DFT results

Within DFT-PBEsol, In2GaAlO6 (space group R3) is found to have a unit-cell edge length a of 5.236 Å, a lattice constant c of 13.76 Å, a ρ_calc of 6.440 g/cc and a mean nearest-neighbor separation of 1.977 Å.
AuLiF6 (space group R-3) (+1.6% biaxial strain in the (0001) plane, other dimensions held) was studied in SevenNet-0 (machine-learned potential) (remark: without LO-TO splitting), where its ω_max(Γ) equals 571 1/cm.
Rb3TiF7 (space group P4/mbm) (+1% biaxial strain in the (001) plane, other dimensions held) was studied in DFT-PBE, where its strain energy Es equals -0.016 meV atom⁻¹ and its mean in-plane stress (negative in compression) equals 0.426 GPa.
Within PET-OMat-S (machine-learned potential), PdTe (space group P42/m) is found to have an average volume per atom of 24.9 Å³ per atom. Experimentally, PdTe (P63/mmc) has a volume of 21.17 Å³/atom (diffraction).
Within DFT-HSE06, an atomically thin sheet of HgMgCl4 is found to have a theoretical minimum direct band gap of 4.190 eV.
LaBaNaTeO6 (space group F-43m) was studied in DFT-PBE, where its effective mass of electrons equals 2.91 mₑ.
Within B3LYP, TiHfPb2O6 (space group P4mm) (+2% biaxial strain in the (001) plane) is found to have a theoretical E_gap of 4.04 eV.
Ni3PtGe2Si2 (space group Pm) (+4.5% biaxial strain in the (001) plane, other dimensions held) was studied in SevenNet-0 (machine-learned potential), where its strain energy Es equals 49.73 meV atom⁻¹ and its mean in-plane stress (negative in compression) equals 11.68 GPa.